DFT results

## rock-salt HfN (space group Fm-3m, cubic)
PW91 results
volume: 11.7 Å³ per atom
expt.: volume 11.53 Å³/atom (diffraction)

## Mo4SSe7 (space group P3m1)
GFN1-xTB (tight binding) results
remark: doubtful: it relaxed to a cell whose proportions differ from the given one's by over 8%
mean electron mass: 0.89 electron masses

## Ni9Fe2Mn (space group Cmmm, orthorhombic)
MACE-MPA-0 (machine-learned potential) results
volume: 11.2 Å³ per atom

## In2AlGaO6 (space group R3)
PBE results
theoretical smallest direct gap: 1.972 eV

## ordered Mg0.25Zn0.75O (space group Pm, monoclinic), [001], [100] shear strain component = +2.25%
PBE0@PBE results
theoretical band gap: 3.84 eV
expt.: Mg0.25Zn0.75O (alloy, wurtzite, P63mc): band gap 3.8 eV (film, 300 K, optical absorption)

## Pb5Se2Te3 (space group C2/m), -1% biaxial strain in the (001) plane
LDA results
volume: 29.6 Å³ per atom

## ZrGe2SiO8 (space group Cmmm, orthorhombic), +1.6% isotropic strain within the (001) plane
PBEsol results
lattice constant a: 6.317 Å
lattice constant b: 6.525 Å
lattice constant c: 5.859 Å
density: 5.399 g/cm³
mean distance to the nearest neighbour: 1.869 Å
shortest distance from Ge to its first shell of neighbours: 1.914 Å

## ordered Ca0.5Sr0.5ZrO3 (space group P4/mmm, tetragonal)
MACE-MPA-0+D3(BJ) (machine-learned potential) results
remark: without LO-TO splitting
top optical phonon: 819 cm⁻¹